DFT results

Compound, Space group, System, Method, Result, lab value
orthorhombic NbMoTi2Si4, Pmm2, "Mn_Ti (next to 4 Mo and 6 Si), site fraction 1/8", PBEsol, lattice constant a 3.210 Å; lattice constant b 7.789 Å; lattice constant c 4.651 Å; mean distance from the doped site to its 10 nearest neighbours 2.614 Å; change in volume per atom -0.655 %, -
monoclinic SnMgO2, P21/m, -, PBEsol, lattice constant a 4.990 Å; lattice constant b 3.517 Å; lattice constant c 7.475 Å, -
trigonal HgTiN2, P3m1, "C_N (4-fold site), site fraction 1/18", PBE, lattice constant a 3.427 Å; lattice constant c 5.793 Å; mean distance from the doped site to its 4 nearest neighbours 2.101 Å; change in volume per atom 0.222 %, -
cubic EuB6, Pm-3m, "Na_Eu, site fraction 1/4", PBEsol, lattice constant a 4.133 Å; mean distance from the doped site to its 24 nearest neighbours 3.034 Å; change in volume per atom 0.376 %, -
orthorhombic Cd2ZnSeTe2, Imm2, -, r²SCAN, lattice constant a 4.410 Å; lattice constant b 4.444 Å; lattice constant c 18.83 Å; density 5.619 g/cm³; mean distance to the nearest neighbour 2.671 Å; shortest distance between two atoms 2.538 Å, -
MgCdSn2O6, R3, -, r²SCAN, lattice constant a 5.385 Å; lattice constant c 14.43 Å, -
monoclinic ordered Ge0.25Si0.75O2, C2/m, -, PBEsol, lattice constant a 8.492 Å; lattice constant b 5.467 Å; lattice constant c 4.258 Å; β of the conventional cell 90.45 °, -
zinc-blende GaN, -, -, PBE, lattice constant a 4.547 Å; density 5.917 g/cm³; mean distance to the nearest neighbour 1.969 Å; mean distance from Ga to its 4 nearest neighbours 1.969 Å, "a = 4.52 Å (β), density = 6.095 g/cm³ (zincblende)"
ZrTiSi4, F222, "Hf substituting for Zr, 25% Hf", PBE, lattice constant a 4.958 Å; lattice constant b 8.495 Å; lattice constant c 8.795 Å; mean distance from the doped site to its 10 nearest neighbours 2.761 Å; change in volume per atom -0.428 %, -
cubic NiAsSe, P213, -, PBE, lattice constant a 5.878 Å; density 6.951 g/cm³; mean distance to the nearest neighbour 2.435 Å; shortest distance between two atoms 2.422 Å, "a = 5.847 Å (diffraction); NiAsSe (jolliffeite, Pa-3): density = 7.1 g/cm³ (calculated from X-ray cell)"
WC-type NbN, -, "Bi_Nb, 12.5% Bi-doped", PBEsol, lattice constant a 2.980 Å; lattice constant c 2.921 Å; mean distance from the doped site to its 6 nearest neighbours 2.424 Å; change in volume per atom 5.405 %, -
rhombohedral InAlS3, R32, "Zn_Al, site fraction 1/6", PBEsol, lattice constant a 6.307 Å; lattice constant c 17.00 Å; mean distance from the doped site to its 6 nearest neighbours 2.534 Å; change in volume per atom 0.467 %, -
monoclinic YSc2Al3N6, C2/m, -, PBEsol, lattice constant a 5.283 Å; lattice constant b 9.429 Å; lattice constant c 5.261 Å, -
trigonal KAlGeO4, P31c, "Si_Al, 25% Si-doped", PBEsol, lattice constant a 5.283 Å; lattice constant c 8.841 Å; mean distance from the doped site to its 4 nearest neighbours 1.639 Å; change in volume per atom -0.781 %, -
trigonal InGa5N6, P3m1, "As_N (site 1 of 6), site fraction 1/18", PBE, lattice constant a 3.322 Å; lattice constant c 16.30 Å; mean distance from the doped site to its 4 nearest neighbours 2.324 Å; change in volume per atom 4.316 %, -
tetragonal IrCoAl2, P4/mmm, "Au_Co, 12.5% Au-doped", PBEsol, lattice constant a 2.949 Å; lattice constant c 5.812 Å; mean distance from the doped site to its 8 nearest neighbours 2.583 Å; change in volume per atom 2.199 %, -